Computed values

| formula | symmetry | system | theory | result | measured |
|---|---|---|---|---|---|
| Nb15Ga | Pm-3m | - | r2SCAN | D_calc 8.524 g/cm3; average nearest-neighbour interatomic distance 2.840 Å; unit-cell edge length a 6.581 Å; average nearest-neighbor distance at the 14-coordinate Ga site 3.050 Å | - |
| Ru5Ni4 | I4/mmm | - | r2SCAN | DOS within ~0.2 eV of E_F 1.113 states/eV per atom | - |
| tetragonal Nb₂Pd₃Ag | P4mm, no. 99 | in the unit cell of Hf₂Pd₃Ag | HSE06 | computed band gap E_g 0.00 eV | - |
| tetragonal Hf₃Fe | P4/mmm, no. 123 | - | LDA | magnetic moment per atom 0.04 μ_B/atom | - |
| monoclinic Cu₂GaAlS₄ | C2, no. 5 | - | MACE-MPA-0 (machine-learned potential) | mean atomic volume 19.0 Å³/atom | - |
| triclinic C₃H₆N₁₀O₃ | P1, no. 1 | at 6 GPa | HSE06+D3(BJ) | computed band gap E_g 2.05 eV | - |
| Ca2CdTe3 | Immm | - | PET-OMAD-S (machine-learned potential) | Hill-averaged shear modulus G_H 22.36 GPa; E_VRH 56.42 GPa; Poisson's ratio (Voigt–Reuss–Hill average) 0.262; aggregate compressional wave velocity V_P 3.605 km/s; polycrystalline shear wave velocity 2.048 km/s; Debye temperature (elastic) 218.5 K | - |
| cubic Fe₆PtPd | Fm-3m, no. 225 | +1.5% [001] uniaxial strain | MS2 | DOS within ~0.2 eV of E_F 0.987 states/eV per atom; DOS spin polarization near E_F -69.89 %; maximum atom-resolved spin moment 2.886 μB; total energy per atom referenced to zero strain -1.524 meV/atom; uniaxial stress (tension positive) -1.563 GPa | - |
| RuCo2AlC | P4/mmm | - | PBEsol | formation enthalpy -0.25 eV/atom | - |
| monoclinic SiO₂ | Cc, no. 9 | - | GW (G₀W₀@PBE) | computed band gap E_g 8.59 eV | SiO2 (quartz, P3121): band gap 9.0 eV (approximate) |
| ZrTi2MoZn2 | Cmmm | +1.5% uniaxial strain along [001] | PBEsol | DOS within ~0.2 eV of E_F 0.868 states/eV per atom; total energy per atom referenced to zero strain 1.131 meV/atom; uniaxial stress (tension positive) 1.327 GPa | - |
| orthorhombic Ca₃GeO | Imma, no. 74 | - | HSE06 | computed band gap E_g 0.62 eV | optical gap 0.8 eV (from a Tauc plot for a direct gap, at room temperature, by diffuse reflectance, on a pressed powder) |